According to r2SCAN, Al2ScInN4 in I-4m2 (remark: doubtful) has a directional harmonic mean hole mass ⟨1/m_h*⟩⁻¹ of 0.596 m0. At the PBE level, yttrium scandium indium nitride (YSc₂InN₄) in R3m, #160 (-0.75% biaxial strain parallel to (0001)) (remark: doubtful) shows a directional harmonic mean hole mass ⟨1/m_h*⟩⁻¹ of 0.419 m0. According to LDA, cesium lead bromide (CsPbBr₃) in Amm2, #38 has a directional harmonic mean hole mass ⟨1/m_h*⟩⁻¹ of 0.200 m0. In experiments on CsPbBr3 (Pnma), the hole mass is 0.26 m_e (angle-resolved photoelectron spectroscopy). According to PBEsol, lead zinc telluride (Pb₆ZnTe₇) in R-3m, #166 (remark: doubtful: the gap is so narrow that the bands may be inverted) has a directional harmonic mean hole mass ⟨1/m_h*⟩⁻¹ of 0.120 m0.